DFT results

orthorhombic TiSn3O5 (Pmc21, #26) | HSEsol | calculated smallest direct band-gap energy E_g,dir 2.29 eV | ρ 5.98 g/cm3 | energy relative to the most stable decomposition products 95 meV/atom
cubic Nd3Cu3Sb4 (I-43d, #220) | r²SCANh (remark: 4f levels left out) | calculated smallest direct band-gap energy E_g,dir 0.69 eV
orthorhombic TeSO5 (P212121, #19) | HSE | calculated smallest direct band-gap energy E_g,dir 4.98 eV | calculated band gap including spin-orbit coupling 4.50 eV
monoclinic NaAlSi2N4 (Pc, #7) | HSE | calculated smallest direct band-gap energy E_g,dir 5.03 eV
tetragonal KBaMnUO6 (P4/nmm, #129) | HSE | calculated smallest direct band-gap energy E_g,dir 3.18 eV
HfW2O2Se4 (P-3m1) | HSE | calculated smallest direct band-gap energy E_g,dir 2.12 eV | calculated band gap including spin-orbit coupling 1.64 eV
tetragonal Ti3Cu4Sn4 (P-42m, #111) | r²SCAN | calculated smallest direct band-gap energy E_g,dir 0.37 eV
rhombohedral LuY3O6 (R-3, #148) | HSE | calculated smallest direct band-gap energy E_g,dir 5.67 eV | ρ 6.08 g/cm3 | energy relative to the most stable decomposition products 17 meV/atom
scheelite-type hafnium(IV) silicate | r²SCAN | calculated smallest direct band-gap energy E_g,dir 5.59 eV
orthorhombic Cd9Te7Se2 (Cmc21, #36) | HSE | calculated smallest direct band-gap energy E_g,dir 1.52 eV
WO3 (P6cc) | HSE | calculated smallest direct band-gap energy E_g,dir 3.06 eV [lab value: WO3 (P21/c): smallest direct gap = 3.5 eV (direct optical gap, photoelectrochemical)]
monazite-type LaAsO4 (P21/c) | HSE | calculated smallest direct band-gap energy E_g,dir 6.47 eV | calculated band gap including spin-orbit coupling 6.35 eV
AlWO4 (P21/c) | r²SCAN+U | calculated smallest direct band-gap energy E_g,dir 2.14 eV
tetragonal RbAcTa2O7 (P4/mmm, #123) | HSE | calculated smallest direct band-gap energy E_g,dir 4.16 eV | calculated band gap including spin-orbit coupling 3.84 eV
monoclinic ordered Hg0.5Cd0.5As2 (Pc, #7) | HSE | calculated smallest direct band-gap energy E_g,dir 1.27 eV | calculated band gap including spin-orbit coupling 1.23 eV
Th3Ni3Sb4 (I-43d) | HSE | calculated smallest direct band-gap energy E_g,dir 1.21 eV
tetragonal lithium metathioborate (I-42d, #122) | HSE | calculated smallest direct band-gap energy E_g,dir 3.38 eV
cubic PtSbP (P213, #198) | HSE | calculated smallest direct band-gap energy E_g,dir 1.21 eV | calculated band gap including spin-orbit coupling 0.79 eV | ρ 10.26 g/cm3 | energy relative to the most stable decomposition products 85 meV/atom
monoclinic CsScTe4 (C2/c, #15) | r²SCAN+rVV10 | calculated smallest direct band-gap energy E_g,dir 0.51 eV
orthorhombic ReGaSi (Fdd2, #43) | HSE | calculated smallest direct band-gap energy E_g,dir 1.08 eV | calculated band gap including spin-orbit coupling 0.78 eV
tetragonal NaScSn (P4/nmm, #129) | r²SCAN | calculated smallest direct band-gap energy E_g,dir 0.56 eV
X1-gadolinium orthosilicate | HSE | calculated smallest direct band-gap energy E_g,dir 6.60 eV | calculated band gap including spin-orbit coupling 6.38 eV [lab value: band gap = 5.95 eV (monoclinic, single crystal), band gap = 5.95 eV]
orthorhombic Ca2BiVO6 (Cmc21, #36) | HSE | calculated smallest direct band-gap energy E_g,dir 4.21 eV | calculated band gap including spin-orbit coupling 4.03 eV
monoclinic Tl2Ce4O11 (P21/c, #14) | HSE | calculated smallest direct band-gap energy E_g,dir 3.08 eV
Ag3In2(PO4)3 (Ia-3d) | HSE | calculated smallest direct band-gap energy E_g,dir 3.60 eV | calculated band gap including spin-orbit coupling 3.53 eV | ρ 5.78 g/cm3 | energy relative to the most stable decomposition products 40 meV/atom
trigonal Hf3CoIrCuInSb2 (P3m1, #156) | HSE | calculated smallest direct band-gap energy E_g,dir 1.40 eV | calculated band gap including spin-orbit coupling 0.99 eV
hexagonal trilithium nitride (P6/mmm, #191) | HSE | calculated smallest direct band-gap energy E_g,dir 2.22 eV
orthorhombic Ga2SiO5 (Pnnm, #58) | HSE | calculated smallest direct band-gap energy E_g,dir 5.41 eV | calculated band gap including spin-orbit coupling 5.41 eV | ρ 4.40 g/cm3 | energy relative to the most stable decomposition products 17 meV/atom
NaCl-type gallium mononitride | HSE | calculated smallest direct band-gap energy E_g,dir 4.22 eV | ρ 7.46 g/cm3 | energy relative to the most stable decomposition products 476 meV/atom [lab value: GaN (hexagonal, P63mc): band gap = 3.4 eV; GaN (wurtzite, P63mc): density = 6.15 g/cm³ (300 K)]
tetragonal Cu5AlS4 (I-4, #82) | HSE | calculated smallest direct band-gap energy E_g,dir 2.48 eV
rhombohedral CdGaSbTe (R3m, #160) | r²SCAN+rVV10 | calculated smallest direct band-gap energy E_g,dir 0.33 eV
tetragonal AgCuBeSiTe4 (I-4, #82) | HSE | calculated smallest direct band-gap energy E_g,dir 2.06 eV | calculated band gap including spin-orbit coupling 1.54 eV